Computed values

## In₂AlSb₃ [I4̄m2]
DFT-LDA results
computed smallest direct gap: 0.284 eV

## rock salt SrSe [Fm3̄m], at 4 GPa
PBE0 results
computed smallest direct gap: 4.615 eV
experiment: SrSe (Fm-3m) at ambient pressure: smallest direct gap 4.47 eV (single crystal, optical spectra)

## zinc blende ZnSe, ε_[111] = +1%, uniaxial
HSE06@PBE results
computed smallest direct gap: 2.337 eV
experiment: unstrained ZnSe (F-43m): band gap 2.82 eV

## cubic InP [F4̄3m], ε_[110] = +2.4%, uniaxial
DFT (PBE) results
computed smallest direct gap: 0.315 eV
experiment: unstrained InP (cubic (-43m), F-43m): band gap 1.35 eV